monoclinic NbTa3Y4O16 (C2) was studied in DFT-HSE06, where its computed minimum direct band gap equals 5.288 eV.
rhombohedral Zn5HgS4Te2 (R3) was studied in DFT-r2SCAN, where its enthalpy of formation equals -0.7 eV/atom.
Ti6RhCu (Cmmm) was studied in vdW-DF3-opt2, where its electronic density of states near the Fermi level (within about 0.4 eV) equals 1.138 states/eV per atom.
Within DFT-HSE06, trigonal Al2In4P5As (P3m1) (-0.8% biaxial strain in the (0001) plane) is found to have a computed Eg of 1.6 eV.
orthorhombic Zr2HfN (Immm) was studied in SCAN (remark: doubtful: it includes the strain energy of another functional's geometry), where its enthalpy of formation equals -1.1 eV/atom.
Within GW (G₀W₀@HSE06), trigonal AgGaS2 (silver thiogallate) (P3m1) (+1.5% uniaxial strain along [11-20]) is found to have a computed Eg of 1.9 eV. In the lab, unstrained AgGaS2 (chalcopyrite, I-42d) shows a band gap of 2.75 eV.
Within MS2, hexagonal CoTiGe (P-62m) (at 10 GPa) is found to have a computed Eg of 0.0 eV.
trigonal Ga2Pt2ScSr (P-3m1) was studied in SevenNet-l3i5 (machine-learned potential) (remark: without LO-TO splitting), where its maximum zone-center phonon frequency (no LO-TO splitting) equals 202 cm⁻¹.
monoclinic Sn8Au2Pd3Co (Pm) was studied in DFT (LDA), where its electronic density of states near the Fermi level (within about 0.4 eV) equals 0.418 states/eV per atom.
GaAlO3 (Cmc21) was studied in HSE12, where its computed minimum direct band gap equals 5.493 eV and its median photon energy hν for optical transitions equals 13.76 eV. Measurements on GaAlO3 (alloy, R-3c) find a band gap of 6.45 eV (film, XPS energy-loss onset).
tetragonal HgPbSTe (I-4m2) was studied in optB86b-vdW, where its computed Eg equals 0.0 eV.
rhombohedral ZrBiLaBaO6 (R3) was studied in DFT-r2SCAN, where its direction-averaged hole mass mh (harmonic mean) equals 1.616 m₀ and its median photon energy hν for optical transitions equals 7.596 eV.
triclinic Pt2Ti2S6TeSe (P1) was studied in DFT (LDA) (remark: doubtful: the gap is so narrow that the bands may be crossed or inverted), where its computed Eg equals 0.0 eV.
Within rev-vdW-DF2, triclinic GeSeTe (P1) is found to have a bulk modulus of 24 GPa.
orthorhombic CrTi2CN2 (Fmm2) was studied in r2SCAN+rVV10, where its electronic density of states near the Fermi level (within about 0.4 eV) equals 0.276 states/eV per atom and its maximum site-projected spin moment equals 2.287 Bohr magnetons.
Within DFT (LDA), tetragonal Cr2Zr3C2N3 (I4mm) is found to have a magnetic moment per atom of 0.5 μB/atom.
Within HSE06+D3(BJ), triclinic C5H4P2O3Te2 (P-1) is found to have an enthalpy of formation of 0.0 eV/atom.
Within PBEsol+SOC, tetragonal SnAu5Mg (P4/mmm) is found to have an electronic density of states near the Fermi level (within about 0.2 eV) of 0.387 states/eV per atom.
orthorhombic NiAl3Co4 (Immm) was studied in SevenNet-l3i5 (machine-learned potential), where its lowest optical-branch frequency at the BZ center (negative for an imaginary mode) equals -32.65 cm⁻¹.
rhombohedral Ti2WZr2C5 (R3m) (R3m order with 12% unlike pairs) was studied in DFT-r2SCAN, where its enthalpy of formation equals -0.8 eV/atom.
urea phase I (CH4N2O) was studied in rVV10 (remark: without LO-TO splitting), where its maximum zone-center phonon frequency (no LO-TO splitting) equals 3472 cm⁻¹. When CH4N2O (P-421m) is measured, the highest zone-centre phonon is 3453 cm⁻¹ (film, FTIR transmission).
tetragonal Sr2OTe (P4/nmm) was studied in DFT (LDA), where its electron band mass equals 0.32 m₀.
Within SevenNet-0 (machine-learned potential), tetragonal AgYBa2O4 (P4/mmm) is found to have a lowest optical-branch frequency at the BZ center (negative for an imaginary mode) of -56.90 cm⁻¹.
Within HSE06+D3(BJ), triclinic C34H42N6NiS4 (P-1) (at 3 GPa) (remark: doubtful: the cell isn't fully relaxed) is found to have a computed Eg of 1.2 eV.